First-principles data

Calculations on Rb₂K₂SeSO₆ (P3m1, trigonal) with r2SCAN+D3(BJ) yield an atomic volume of 19 A^3/atom. With r2SCAN, we obtain for NbSbP₂O₁₀ (P4mm, tetragonal) (biaxially strained by -0.8% in the (001) plane) an atomic volume of 12 A^3/atom. Calculations on dimagnesium titanate (P-3m1, trigonal) with rigid-ion Morse (force field) yield an atomic volume of 12 A^3/atom. When SiC (8-layer polytype, P63mc) at ambient pressure is measured, the volume is 10.34 Å³/atom (diffraction). Calculations on 8H-carborundum (under 2 GPa) with optB88-vdW yield an atomic volume of 10 A^3/atom. With LDA, we obtain for AlGaIn₂Sb₃As (P1, triclinic) (biaxially strained by +2% in the (001) plane) an atomic volume of 30 A^3/atom. Calculations on 1T-ZrTe2 (P-3m1) (+3% uniaxial strain along [11-20]) with BEEF-vdW yield an atomic volume of 33 A^3/atom. With PBEsol, we obtain for Mg₄SSe₂Te (P-4m2, tetragonal) (+0.8% axial strain in the [110] direction) an atomic volume of 27 A^3/atom. With PBEsol, we obtain for Ir₄ZrHf₃As₄ (P-43m, cubic) an atomic volume of 19 A^3/atom. Calculations on Al₂CaC₂ (P-3m1, trigonal) (under 8 GPa) with PBEsol yield an atomic volume of 12 A^3/atom. With rVV10, we obtain for GaAuSSe (P6₃mc, hexagonal) an atomic volume of 24 A^3/atom. Calculations on AlGa₂InSb₄ (P-42m, tetragonal) (biaxially strained by +2% in the (001) plane) with optB88-vdW yield an atomic volume of 33 A^3/atom. With PET-MAD-S 1.6+D3(BJ) (machine-learned potential), we obtain for CdMgSSe (P3m1, trigonal) (biaxially strained by +3% in the (0001) plane) an atomic volume of 26 A^3/atom.